First-principles data

Calculations on intermetallic VW2 (space group I4/mmm, No. 139) with r²SCAN+SOC yield a density of electronic states g(E) within roughly 0.2 eV on either side of the Fermi level of 0.452 states/eV per atom and a Fermi-surface average of v_F of 6.485 10⁵ m/s. With PBEsol, we obtain for intermetallic Mn3FeAl4 (space group P4/mmm, No. 123) (+3% biaxial strain in the (110) plane, other dimensions held) a density of electronic states g(E) within roughly 0.2 eV on either side of the Fermi level of 0.824 states/eV per atom, a largest local magnetic moment (spin contribution) of 2.256 μ_B and a ⟨σ_∥⟩ (tension positive) of 8.293 GPa. With r2SCAN, we obtain for NbMoGe2 (niobium molybdenum germanide) (space group P3m1, No. 156) a density of electronic states g(E) within roughly 0.2 eV on either side of the Fermi level of 0.530 states/eV per atom. Calculations on ZrVS4 (zirconium vanadium sulfide) (space group Cm, No. 8) (on the lattice of ZrMoS4) with r²SCAN+D3(BJ) yield a density of electronic states g(E) within roughly 0.2 eV on either side of the Fermi level of 0.322 states/eV per atom, a near-E_F spin polarization of 69.14 % and a largest local magnetic moment (spin contribution) of 1.045 μ_B. Calculations on intermetallic Mn2FeZn (space group P4/mmm, No. 123) with optB88-vdW yield a density of electronic states g(E) within roughly 0.2 eV on either side of the Fermi level of 0.901 states/eV per atom, a Fermi-surface average of v_F of 1.620 10⁵ m/s, a near-E_F spin polarization of 32.40 % and a largest local magnetic moment (spin contribution) of 2.330 μ_B. Calculations on LaRh2In2B (space group P4/mmm) with HSE06 yield a density of electronic states g(E) within roughly 0.2 eV on either side of the Fermi level of 0.480 states/eV per atom. Calculations on intermetallic ScTiIr2 (space group Cmmm, No. 65) with r²SCAN+SOC yield a density of electronic states g(E) within roughly 0.2 eV on either side of the Fermi level of 0.554 states/eV per atom and a Fermi-surface average of v_F of 4.525 10⁵ m/s. With LDA, we obtain for GeSe2 (space group R-3m) a density of electronic states g(E) within roughly 0.2 eV on either side of the Fermi level of 0.565 states/eV per atom and a Fermi-surface average of v_F of 4.348 10⁵ m/s. Calculations on Sr4Cu2N (strontium copper nitride) (space group I4/mmm, No. 139) with mTASK yield a density of electronic states g(E) within roughly 0.2 eV on either side of the Fermi level of 0.448 states/eV per atom. With r2SCAN, we obtain for intermetallic MgZrCuAg (space group F-43m, No. 216) (on the lattice of MgZrAuAg) a density of electronic states g(E) within roughly 0.2 eV on either side of the Fermi level of 0.493 states/eV per atom and a Fermi-surface average of v_F of 4.816 10⁵ m/s. Calculations on YZrC2 (space group P4/mmm) with vdW-DF-cx yield a density of electronic states g(E) within roughly 0.2 eV on either side of the Fermi level of 0.422 states/eV per atom and a Fermi-surface average of v_F of 6.286 10⁵ m/s. Calculations on AlNb2GaSb2 (space group P-4m2) with HSE06 yield a density of electronic states g(E) within roughly 0.2 eV on either side of the Fermi level of 0.402 states/eV per atom, a Voigt–Reuss–Hill shear modulus of 85.97 GPa, a Hill-averaged Young's modulus of 211.2 GPa, an elastic constant C11 of 199.3 GPa, an elastic constant C12 of 110.3 GPa and an elastic constant C13 of 77.47 GPa. Calculations on intermetallic Sc3Cu2Al (space group P4/mmm, No. 123) with LDA yield a density of electronic states g(E) within roughly 0.2 eV on either side of the Fermi level of 0.654 states/eV per atom. Calculations on MoVN (space group P3m1) (on the lattice of TiVN) with r²SCAN+SOC yield a density of electronic states g(E) within roughly 0.2 eV on either side of the Fermi level of 0.743 states/eV per atom and a Fermi-surface average of v_F of 4.815 10⁵ m/s. Calculations on TiVGaAl (space group Pmmm) with TPSS yield a density of electronic states g(E) within roughly 0.2 eV on either side of the Fermi level of 0.658 states/eV per atom and a Fermi-surface average of v_F of 4.003 10⁵ m/s. Calculations on ZrTiNbN3 (zirconium titanium niobium nitride) (space group P3m1, No. 156) with PBEsol yield a density of electronic states g(E) within roughly 0.2 eV on either side of the Fermi level of 0.400 states/eV per atom, a Voigt–Reuss–Hill shear modulus of 169.0 GPa, a Hill-averaged Young's modulus of 426.1 GPa, an elastic constant C11 of 500.4 GPa, an elastic constant C12 of 160.8 GPa and an elastic constant C13 of 219.4 GPa. With LDA, we obtain for intermetallic Rh3AuAl4 (space group P4/mmm, No. 123) a density of electronic states g(E) within roughly 0.2 eV on either side of the Fermi level of 0.273 states/eV per atom. With TM, we obtain for intermetallic V2Ta (space group P-3m1, No. 164) (on the lattice of V2W) a density of electronic states g(E) within roughly 0.2 eV on either side of the Fermi level of 1.484 states/eV per atom and a Fermi-surface average of v_F of 3.056 10⁵ m/s. With PBEsol, we obtain for ruthenium monoboride (space group P63/mmc, No. 194) a density of electronic states g(E) within roughly 0.2 eV on either side of the Fermi level of 0.778 states/eV per atom and a Fermi-surface average of v_F of 3.823 10⁵ m/s. With LDA (VWN), we obtain for intermetallic Au3Ag2 (space group Immm, No. 71) a density of electronic states g(E) within roughly 0.2 eV on either side of the Fermi level of 0.267 states/eV per atom. With HISS+SOC, we obtain for intermetallic SrLaAg2Sn2 (space group P-3m1, No. 164) (on the lattice of SrLaAg2Ge2) a density of electronic states g(E) within roughly 0.2 eV on either side of the Fermi level of 0.391 states/eV per atom. With TM, we obtain for intermetallic HfZr2 (space group P6/mmm, No. 191) (-0.5% biaxial strain in the (0001) plane) a density of electronic states g(E) within roughly 0.2 eV on either side of the Fermi level of 0.738 states/eV per atom, a Fermi-surface average of v_F of 3.717 10⁵ m/s, a strain-induced change in total energy of 0.925 meV per atom and a ⟨σ_∥⟩ (tension positive) of -1.278 GPa. Calculations on corundum-type vanadium sesquioxide (-3.6% biaxial strain in the (10-10) plane, other dimensions held) with PBEsol yield a density of electronic states g(E) within roughly 0.2 eV on either side of the Fermi level of 0.418 states/eV per atom, a near-E_F spin polarization of 22.48 % and a largest local magnetic moment (spin contribution) of 0.776 μ_B. When unstrained V2O3 (R-3c) is measured, the ordered moment is 1.2 μB (for V). Calculations on VZrS3Te (space group P3m1, No. 156) (on the lattice of HfZrS3Te) with HSE06+D3(BJ) yield a density of electronic states g(E) within roughly 0.2 eV on either side of the Fermi level of 0.186 states/eV per atom, a near-E_F spin polarization of 46.01 % and a largest local magnetic moment (spin contribution) of 1.805 μ_B. With LDA, we obtain for intermetallic LaIrIn5 (space group P4/mmm, No. 123) a density of electronic states g(E) within roughly 0.2 eV on either side of the Fermi level of 0.322 states/eV per atom. Calculations on intermetallic YTiPdCu (space group F-43m, No. 216) with HISS yield a density of electronic states g(E) within roughly 0.2 eV on either side of the Fermi level of 0.495 states/eV per atom, a near-E_F spin polarization of -0.27 % and a largest local magnetic moment (spin contribution) of 1.652 μ_B. With r2SCAN, we obtain for intermetallic RuPdCuGa (space group Pmmm, No. 47) a density of electronic states g(E) within roughly 0.2 eV on either side of the Fermi level of 0.759 states/eV per atom, a Fermi-surface average of v_F of 3.074 10⁵ m/s, a direction-averaged Drude plasma frequency of 4.578 eV and a product of resistivity and electron mean free path, averaged over directions of 9.698 10⁻¹⁶ Ω m². With WC, we obtain for W2Mo3 (space group R-3m) a density of electronic states g(E) within roughly 0.2 eV on either side of the Fermi level of 0.537 states/eV per atom. Calculations on intermetallic RuCu2 (space group I4/mmm, No. 139) with MS0 yield a density of electronic states g(E) within roughly 0.2 eV on either side of the Fermi level of 0.746 states/eV per atom and a Fermi-surface average of v_F of 4.448 10⁵ m/s. With PBEsol, we obtain for delafossite PdCoO2 (space group R-3m) (+1.2% shear strain between [11-20] and [0001]) a density of electronic states g(E) within roughly 0.2 eV on either side of the Fermi level of 0.190 states/eV per atom, a Fermi-surface average of v_F of 4.486 10⁵ m/s, a direction-averaged Drude plasma frequency of 3.559 eV, a product of resistivity and electron mean free path, averaged over directions of 22.60 10⁻¹⁶ Ω m², a strain-induced change in total energy of 0.281 meV per atom and a shear stress τ of 0.744 GPa. Measurements on unstrained PdCoO2 (R-3m) find a plasma energy of 0.285 eV (single crystal, along c, 295 K, polarized reflectance). Calculations on SrAg2P2 (strontium silver phosphide) (space group I4/mmm, No. 139) (on the lattice of SrPd2P2) with HSE06 yield a density of electronic states g(E) within roughly 0.2 eV on either side of the Fermi level of 0.085 states/eV per atom. With r²SCAN+rVV10, we obtain for LiCo2Ge (lithium cobalt germanide) (space group Fm-3m, No. 225) a density of electronic states g(E) within roughly 0.2 eV on either side of the Fermi level of 0.401 states/eV per atom, a Fermi-surface average of v_F of 5.221 10⁵ m/s, a direction-averaged Drude plasma frequency of 5.399 eV and a product of resistivity and electron mean free path, averaged over directions of 9.569 10⁻¹⁶ Ω m².